DFT results

Task: estimate the HSE06+D3(BJ) result for monoclinic In₅BiS₉ (space group Cm).
Answer: calculated band gap 1.98 eV

Q: What does DFT (PBEsol) give for beta-TaRu?
A: The reflectance at 589 nm is 48.89 %, the index of refraction n for 589 nm light is 4.250, the 589 nm extinction coefficient is 2.387 and the index of refraction n for 193 nm light is 1.419.

Task: estimate the DFT (PBEsol) result for rhombohedral Sn₄Si₃ (space group R3m).
Answer: heat of formation 0.15 eV per atom

Q: What does DFT (PBEsol) give for C15 Ni₂Gd?
A: The magnetic moment is 2.34 Bohr magnetons per atom.
In the lab, it shows a saturation moment per atom of 2.307 μB (magnetization).

Task: estimate the r2SCAN+rVV10 result for cubic YMnNi₄ (space group F4̄3m).
Answer: density of states within about 0.2 eV of the Fermi energy 0.706 states/eV per atom, near-E_F spin polarization -66.10 % and highest spin magnetic moment among all atomic sites 4.081 Bohr magnetons

Q: What does BLYP give for monoclinic ScInO₃ (space group P2/m)?
A: The CBM effective mass is 0.56 m0.

Q: What does SCAN+rVV10 give for triclinic C₁₀H₂₄Cu₂N₄O₈ (space group P1̄) (1 GPa) (remark: not the ground state; doubtful)?
A: The CBM effective mass is 4.94 m0.

Task: estimate the rev-vdW-DF2 result for tetragonal Ca₄Sb₂S (space group I4/mmm) (remark: doubtful: it includes the strain energy of another functional's geometry).
Answer: heat of formation -1.33 eV per atom

Q: What does G0W0+BSE give for triclinic C₂H₆N₁₀O₂ (space group P1̄) (1.5 GPa)?
A: The E_B of the lowest-lying direct exciton is 1.477 eV, the photon energy of the first optically allowed exciton resonance is 5.019 eV and the n at 589 nm including e–h interaction is 1.800.

Q: What does r2SCAN meta-GGA give for tetragonal InCrFCl₂ (space group P4/mmm) (spiral order, spins rotating in 120° steps)?
A: The calculated band gap is 0.00 eV.

Q: What does r2SCAN meta-GGA give for monoclinic Cr₂CdC (space group Cm) (spiral order, spins rotating in 120° steps) (remark: doubtful)?
A: The magnetic moment is 0.00 Bohr magnetons per atom.

Task: estimate the WC result for fergusonite lutetium orthotantalate (space group C2/c) (+1% biaxial strain in (001), no Poisson relaxation).
Answer: calculated smallest direct gap 4.145 eV

Task: estimate the PBEsol+SOC result for hexagonal ZnBi₂ (space group P6/mmm).
Answer: calculated band gap 0.00 eV

Task: estimate the mBJ result for monoclinic InAl₂GaAs₂Sb₂ (space group Cm).
Answer: median energy of optical excitations 4.065 eV

Task: estimate the MN12-SX result for cubic Ba₃BiO (space group Pm3̄m) ((111) in-plane biaxial strain of -1%).
Answer: calculated band gap 0.00 eV

Q: What does HSE06 hybrid DFT give for orthorhombic GeSi₅ (space group C222) ((001) in-plane biaxial strain of -1.5%)?
A: The longest Ge–neighbour distance in the first coordination sphere is 2.378 angstrom and the lattice strain perpendicular to the (001) planes is 1.102 %.